First-principles data

HSE06@PBE gives fluorite CaF2 a calculated VBM–CBM gap of 9.48 eV. Experiment gives CaF2 (Fm-3m) a band gap of 12.5 eV.
DFT (PBEsol) gives V (Im-3m) (+1.5% biaxial strain in the (110) plane) a N(E) within ~0.2 eV of E_F of 1.719 states/eV per atom, a ⟨v_F⟩ of 4.026 10⁵ m/s, an unscreened plasma energy averaged over polarisation directions of 8.320 eV, a ⟨ρλ⟩ (orientational average) of 3.422 10⁻¹⁶ Ω m², a strain energy per atom of 3.116 meV/atom and a mean in-plane normal stress in the tension-positive convention of 2.475 GPa. In the lab, unstrained V (Im-3m) shows a plasma energy of 4.92 eV (from infrared Drude fit, optical).
DFT (PBEsol) predicts that hexagonal ReB2 (ε_[0001] = -0.5%, uniaxial) has a cell length a of 2.894 Å, a cell parameter along the c axis of 7.412 Å, a mass density of 12.84 g/cm3, an average nearest-neighbor distance of 1.949 Å, a shortest B nearest-neighbour distance of 1.818 Å and a largest B–ligand distance in the first coordination shell of 1.818 Å. In the lab, unstrained ReB2 (P63/mmc) shows a density of 12.669 g/cm³ (X-ray). In the lab, unstrained ReB2 (hexagonal ReB2, P63/mmc) shows a = 2.899 Å (synchrotron powder XRD).
HSE06 hybrid DFT gives B2NAs (P-4m2) (-1% equibiaxial strain in (100)) a calculated minimum direct energy gap of 0.641 eV.
PET-MAD-S 1.6 (machine-learned potential) gives lithium niobite (NbLiO2) (+1.5% biaxial (0001) strain at constant perpendicular cell length) a strain energy per atom of 6.053 meV/atom and a mean in-plane normal stress in the tension-positive convention of 6.593 GPa.
DFT (PBEsol) predicts that Al (Fm-3m) (+0.8% biaxial strain in the (111) plane) has a N(E) within ~0.2 eV of E_F of 0.393 states/eV per atom, a ⟨v_F⟩ of 14.87 10⁵ m/s, an unscreened plasma energy averaged over polarisation directions of 12.47 eV, a ħω_p,ab of 12.52 eV, a c-axis Drude plasma frequency of 12.37 eV and a ⟨ρλ⟩ (orientational average) of 4.981 10⁻¹⁶ Ω m². When unstrained Al (Fm-3m) is measured, the plasma energy is 12.5 eV (Drude fit to optical data), the plasma energy is 15.3 eV (Drude fit to optical data) and the product of resistivity and mean free path is 7.6 10⁻¹⁶ Ω m² (single crystal, by Fuchs' model, residual resistivity against thickness).
GW (G0W0 from PBE) gives zinc blende AlAs (F-43m) (ε_[110] = +3%, uniaxial) a calculated VBM–CBM gap of 1.84 eV. When unstrained AlAs (F-43m) is measured, the band gap is 2.16 eV.
DFT (PBEsol) gives Al6WTi (Cmmm) a θ_D from the mean sound velocity of 586.6 K.
DFT-LDA gives CuAu3 (Pm-3m) (remark: doubtful) a N(E) within ~0.2 eV of E_F of 0.311 states/eV per atom.
DFT (PBEsol) gives CsCl-type SiRu (Pm-3m) an atomic volume of 12.3 Å3/atom.
GLLB-SC gives calcite CaCO3 (R-3c) (under 20 GPa) a calculated minimum direct energy gap of 8.753 eV.
DFT (PBEsol) predicts that InAu2Sb (P-6m2) has a resistivity–mean free path product in the basal plane of 11.62 10⁻¹⁶ Ω m² and a ρλ figure of merit for c-axis transport of 15.15 10⁻¹⁶ Ω m².
PET-OMAD-S (machine-learned potential) predicts that LaCa (P4/mmm) has a bulk elastic modulus of 20 GPa.
DFT (PBEsol) predicts that In4P3As (I-42m) has a mass density of 4.992 g/cm3, an average nearest-neighbor distance of 2.557 Å, a cell length a of 5.931 Å, a cell parameter along the c axis of 11.86 Å and a ⟨d_NN⟩ (As site, 4-fold coordination) of 2.620 Å.
Tersoff (force field) predicts that diamond-cubic Ge (+1.5% equibiaxial strain in (001)) has an atomic volume of 23.1 Å3/atom. Measurements on unstrained Ge (Fd-3m) find a volume of 22.64 Å³/atom (298 K, diffraction).
DFT (PBEsol) predicts that ordered Sc0.5Al0.5N (P-4m2) (+1% equibiaxial strain in (001)) has a polycrystalline shear modulus in the Voigt-Reuss-Hill approximation of 59.13 GPa, a Young's modulus (Voigt–Reuss–Hill average) of 158.5 GPa, a C11 of 284.9 GPa, a C12 of 69.27 GPa and a C13 of 142.9 GPa.
DFT (PBEsol) predicts that BAl3As4 (R3m) (remark: without LO-TO splitting) has a highest-frequency Γ mode without LO–TO splitting of 625 cm^-1.
DFT (PBEsol) predicts that Be2SrN2 (I4/mcm) has a harmonic mean of the directional hole effective masses of 2.535 m0.
r2SCAN meta-GGA gives CaCuN (P63/mmc) a mass density of 4.917 g/cm3, an average nearest-neighbor distance of 2.285 Å, a cell length a of 3.567 Å, a cell parameter along the c axis of 7.208 Å and a ⟨d_NN⟩ (N site, 3-fold coordination) of 2.060 Å.
DFT (PBEsol) gives AuSb2 (Pa-3) a calculated VBM–CBM gap of 0.00 eV. Measurements on it find a band gap of 0 eV (a metal, no gap).
DFT-LDA gives Zn2SeTe (P-4m2) (+3% uniaxial strain along [001]) an atomic volume of 24.2 Å3/atom.
DFT (PBEsol) predicts that InPd2Au (P-3m1) has a C44 of 57.46 GPa, a Poisson's ratio from the Hill-averaged bulk and shear moduli of 0.398, an aggregate compressional wave velocity V_P of 3.786 km s⁻¹, a v_t (polycrystal) of 1.556 km s⁻¹ and a θ_D from the mean sound velocity of 205.0 K.
DFT (PBEsol) predicts that ordered Ba0.25Sr0.75 (Fm-3m) has a mass density of 3.135 g/cm3, an average nearest-neighbor distance of 4.099 Å, a cell length a of 9.465 Å, an average distance from Ba to its 8 nearest neighbors of 4.099 Å and an average distance from Sr to its 8 nearest neighbors of 4.099 Å.
DFT-LDA predicts that MoSi2-type Al2Os has an atomic volume of 13.5 Å3/atom.
non-SCC DFTB (tight binding) predicts that c-BN (+1% equibiaxial strain in (001)) has an atomic volume of 6.5 Å3/atom. As measured, unstrained BN (F-43m) has a volume of 5.91 Å³/atom (diffraction).
DFT (PBEsol) predicts that rock-salt YS (Fm-3m) (at 0.5 GPa) has a N(E) within ~0.2 eV of E_F of 0.434 states/eV per atom, a ⟨v_F⟩ of 9.068 10⁵ m/s, a polycrystalline shear modulus in the Voigt-Reuss-Hill approximation of 50.33 GPa, a Young's modulus (Voigt–Reuss–Hill average) of 130.4 GPa, a C11 of 269.1 GPa and a C12 of 24.93 GPa. In experiments on YS (Fm-3m) at ambient pressure, the shear modulus is 48.88 GPa (single crystal, isotropic average of ultrasonic single-crystal elastic constants), the Young's modulus is 125.5 GPa (single crystal, isotropic average of ultrasonic single-crystal elastic constants), the C11 is 250 GPa and the C12 is 20 GPa.
DFT (PBEsol) gives rock salt NaBr (Fm-3m) a Poisson's ratio from the Hill-averaged bulk and shear moduli of 0.263, an aggregate compressional wave velocity V_P of 3.395 km s⁻¹, a v_t (polycrystal) of 1.927 km s⁻¹ and a θ_D from the mean sound velocity of 215.1 K. Experiment gives it a Poisson's ratio of 0.26 (cubic, polycrystal, 293 K), a longitudinal speed of sound of 3.357 km/s (rock salt, 298 K, Hill average of single-crystal elastic constants, ultrasonic pulse), a transverse speed of sound of 1.89 km/s (at 298 K) and a Debye temperature of 225 K (from elastic constants at 4.2 K).
PET-OMat-S (machine-learned potential) predicts that half-Heusler TaCoSn (F-43m) has a polycrystalline shear modulus in the Voigt-Reuss-Hill approximation of 78.95 GPa, a Young's modulus (Voigt–Reuss–Hill average) of 204.5 GPa, a C11 of 302.6 GPa, a C12 of 97.97 GPa, a C44 of 66.33 GPa and a Poisson's ratio from the Hill-averaged bulk and shear moduli of 0.295.
DFT (PBEsol) gives zinc-blende AlP (F-43m) (+1.2% shear strain between [110] and [001]) a calculated VBM–CBM gap of 1.39 eV. Experimentally, unstrained AlP (zincblende, F-43m) has a band gap of 2.43 eV (300 K, indirect).
PET-OMAD-S (machine-learned potential) predicts that anti-CdI2-type Ta2C (under 6 GPa) (remark: without LO-TO splitting) has a highest-frequency Γ mode without LO–TO splitting of 679 cm^-1.
MACE-MPA-0 (machine-learned potential) gives SrSi2 (P6/mmm) a polycrystalline shear modulus in the Voigt-Reuss-Hill approximation of 17.12 GPa, a Young's modulus (Voigt–Reuss–Hill average) of 45.98 GPa, a C11 of 72.03 GPa, a C12 of 60.56 GPa, a C13 of 27.40 GPa and a C33 of 71.20 GPa.
DFT-LDA predicts that AlCl3 (R-3c) has a calculated VBM–CBM gap of 3.26 eV.